Calculated properties

| Compound | Symmetry | Theory | Result | experimental value |
|---|---|---|---|---|
| C$_{16}$H$_{20}$CuN$_4$O$_6$ | P-1, #2 | r²SCAN+rVV10 | n(C 2p) per atom summed over filled states 2.7; barycentre of the filled part of the C 2p band referenced to the valence band edge E$_v$ -5.38 eV; n(O 2p) per atom summed over filled states 4.8; barycentre of the filled part of the O 2p band referenced to the valence band edge E$_v$ -3.86 eV | - |
| YVO2(SeO3)2 | Aem2 | HSE06 | calculated minimum direct band gap 2.59 eV; calculated electronic band gap E$_g$ with SOC included 2.57 eV | band gap = 2.7 eV (powder, UV-vis diffuse reflectance) |
| RbLiPaS3 | P21/m | r²SCAN+rVV10 | closest Li–S contact distance 2.41 Å; closest Pa–S contact distance 2.64 Å; closest Rb–S contact distance 3.40 Å | - |
| Y3Rh3Zn | Cmcm | r2SCAN | Fermi-level DOS projected onto Y 4d orbitals (per eV per Y atom) 0.68; Fermi-level DOS projected onto Rh 4d orbitals (per eV per Rh atom) 0.38; Fermi-level DOS projected onto Zn 3d orbitals (per eV per Zn atom) 0.014 | - |